AlTaO4 in Pbcn, -3% biaxial strain in the (100) plane, other dimensions held; HSE06@PBE; calculated smallest direct gap: 5.561 eV
In2Ga2N3As in Pm; DFT-PBE; bulk modulus: 105 GPa
Al3 Ni1 Ru2 in Pmmm, uniaxial strain ε = +2.25% along [100]; r2SCAN+rVV10; density of states within about 0.4 eV of the Fermi level: 0.320 states/eV per atom; energy relative to the unstrained cell: 5.498 meV/atom; uniaxial stress, positive in tension: 6.012 GPa
rutile-type manganese(II) fluoride; AM05 (remark: not the ground state); net magnetic moment: 1.67 μB per atom
molybdenum dioxide in I4/m; DFT-PBE; formation energy: -1.68 eV per atom [measured: MoO2 (P21/c): formation enthalpy = -588.9 kJ/mol (298 K)]
Au1 Mn4 Zn3 in P4/mmm, uniaxial strain ε = +1% along [100]; LDA (VWN); density of states within about 0.2 eV of the Fermi level: 0.732 states/eV per atom; spin polarisation near the Fermi level: -33.79 %; largest spin moment on one atom: 3.488 μB
SC16 GaAs in Pa-3; PET-OMat-S+D3(BJ) (machine-learned potential); volume: 21.0 Å³ per atom [measured: GaAs (F-43m): volume = 22.59 Å³/atom (diffraction)]
Hf2CN in R-3m, +1% biaxial strain in the (0001) plane, other dimensions held; LAK; density of states within about 0.2 eV of the Fermi level: 0.205 states/eV per atom; mean Fermi velocity: 9.635 10⁵ m/s
ordered Zn0.5Cd0.5Fe2O4 in F-43m; MACE-MPA-0 (machine-learned potential) (remark: not the ground state); longitudinal speed of sound in a polycrystal: 6.715 km/s; transverse speed of sound in a polycrystal: 3.431 km/s; elastic Debye temperature: 501.5 K
Co3 Ge1 Pd1 Si3 in R3, uniaxial strain ε = -1.2% along [0001]; PBE+rVV10L; calculated band gap: 0.00 eV
Na1 O2 Ru1 in R-3m, uniaxial strain ε = -4.5% along [0001]; DFT (r2SCAN); net magnetic moment: 0.25 μB per atom
Nb1 O5 Ta1 in Pmc2_1, biaxially strained by +1.5% in the (010) plane; RPBE; mean electron effective mass: 0.78 electron masses
ordered Sn0.5Ge0.5S0.25Se0.25Te0.5 in Pm; DFT (LDA) (remark: doubtful: it includes the strain energy of another functional's geometry); formation energy: -0.21 eV per atom
niobium carbide in P6_3/mmc; DFT-PBE; density of states within about 0.2 eV of the Fermi level: 0.463 states/eV per atom; mean Fermi velocity: 4.939 10⁵ m/s
Ba1 O6 Pb1 Zr2 in Amm2; DFT-PBE; calculated band gap: 3.39 eV
TiVRe in Imma; DFT-PBEsol; formation energy: -0.29 eV per atom
Pb1 Se2 Ta1 in P-6m2; DFT (r2SCAN); lowest optical phonon at the zone centre (negative if imaginary): 21.38 cm⁻¹
MoReS4 in P-6m2, at 1.5 GPa; DFT-PBEsol; calculated band gap: 0.00 eV
Fe2IrPd3Ni2 in Pmmm; MACE-MPA-0 (machine-learned potential) (remark: without LO-TO splitting); highest zone-center phonon frequency: 216 cm⁻¹
zirconium nitride bromide, 2D sheet; DFT (LDA); ionization potential: 6.62 eV
Cr1 Mo2 N4 Nb1 in P-3m1; MACE-MPA-0 (machine-learned potential); elastic constant C44: 152.4 GPa; Poisson's ratio (Hill average): 0.306; longitudinal speed of sound in a polycrystal: 8.626 km/s; transverse speed of sound in a polycrystal: 4.561 km/s; elastic Debye temperature: 707.4 K
VGe2As in R3m; DFT-PBE; calculated band gap: 0.00 eV
P1 Se3 Sn1 in C2/m; rev-vdW-DF2; calculated smallest direct gap: 0.492 eV [measured: P1 Se3 Sn1 (Pc): band gap = 2.0 eV (77 K)]
Mo1 Nb1 S1 Se3 in P3m1, biaxially strained by +1.5% in the (0001) plane; DFT-PBEsol; calculated band gap: 0.00 eV